DFT results

Within LDA, a two-dimensional structure of NbSnS2Se2 (Cm) (2 layers) is found to have a WF of 5.82 eV. Within r²SCAN+rVV10, a (100) film of SrAl4 (about 11 Å thick) is found to have a WF of 3.79 eV. Within GGA-PBE, the (111) W3Ni surface (Pm-3m) (11.2 Å film) is found to have a WF of 5.01 eV. Within GGA-PBE, the (11-20) TaSi2C2Sn surface (P3m1) (9.3 Å film) is found to have a WF of 4.46 eV. the (110) ScHfCu2 surface (P4/mmm) (11.3 Å film) was studied in r²SCAN, where its WF equals 3.82 eV. the (110) NiRhCuAl surface (Pmm2) (4.3 Å film) was studied in GGA-PBE, where its WF equals 4.86 eV. the (11-20) Si2CGe surface (P3m1) (8.7 Å film) was studied in GGA-PBEsol, where its WF equals 4.86 eV. The (010) surface of Zr3TiN2 (Amm2) (7.7 Å film) was studied in r²SCAN, where its WF equals 3.33 eV. the (100) Co2NiSi6 surface (I4/mmm) (5.6 Å film) was studied in WC, where its WF equals 4.82 eV. the (001) Fe surface (Fm-3m) (18.7 Å film) was studied in LDA (remark: doubtful), where its WF equals 4.73 eV. In experiments on Fe (Im-3m), the work function is 4.67 eV ((001) face). Within GGA-PBEsol, the (111) surface of vacancy-ordered double perovskite Rb2WCl6 (Fm-3m) (17.0 Å film) is found to have a WF of 3.98 eV. The (001) surface of TiRuGe (P4/nmm) (6.1 Å film) was studied in revPBE, where its WF equals 3.26 eV. The (100) surface of Pt2GeSi (Pmma) (9.9 Å film) was studied in GGA-PBE, where its WF equals 4.71 eV. Within AM05, the (100) Ni2InSb surface (Pmn2_1) (7.7 Å film) is found to have a WF of 4.43 eV. A (001) film of TaB (about 8 Å thick) was studied in r²SCAN, where its WF equals 3.62 eV. the (100) Ge3Si2C surface (Imm2) (7.2 Å film) was studied in GGA-PBEsol, where its WF equals 4.70 eV. the (110) CuCoAl2 surface (P4/mmm) (8.0 Å film) was studied in LDA, where its WF equals 4.93 eV. the (001) Hf2TiN3 surface (Immm) (9.4 Å film) was studied in GGA-PBEsol, where its WF equals 3.49 eV. the (001) W2MoSi6 surface (C222) (19.8 Å film) was studied in GGA-PBE, where its WF equals 4.26 eV. The (0001) surface of hcp Ru (P63/mmc) (10.6 Å film) was studied in r²SCAN, where its WF equals 4.95 eV. As measured, it has a work function of 5.51 eV ((0001) face). Within GGA-PBE, the (100) surface plane of white tin (Sn) (8.9 Å film) is found to have a WF of 4.21 eV. Experiment gives it a work function of 4.4 eV ((100) face). Within GGA-PBE, the (10-10) NiFe surface (R-3m) (4.4 Å film) is found to have a WF of 4.58 eV. Within r²SCAN, the (11-20) In2AlP2Sb surface (P-3m1) (7.6 Å film) is found to have a WF of 5.25 eV. A two-dimensional structure of 1T-TiTe2 (1 layer) was studied in PBE+D3(BJ), where its WF equals 4.77 eV. Measurements on TiTe2 (1T-CdI2 type, P-3m1) find a work function of 5.5 eV ((001) face, very-low-energy electron diffraction).